First-principles data

Formula  Space group  System  Theory  Remark  Result  observed
Sn2SSeTe2  P2  -  PBEsol  -  average volume per atom 30.4 Å3/atom  -
Ca$_2$In  Cmcm  at 3 GPa  r2SCAN+D3(BJ)  -  average volume per atom 28.3 Å3/atom  Ca2In (Pnma) at ambient pressure: volume 32.53 Å³/atom (diffraction)
IrCo$_2$PtAl$_4$  R-3m  -  MACE-MPA-0 (machine-learned potential)  -  minimum optical phonon frequency ω$_{min}$ at the Γ point (imaginary modes negative) 81.99 cm^-1  -
FeCo$_3$Pt$_4$Ni$_6$  Pm  -  HSE06  doubtful: the cell isn't fully relaxed  E$_{form}$ -0.23 eV/atom  -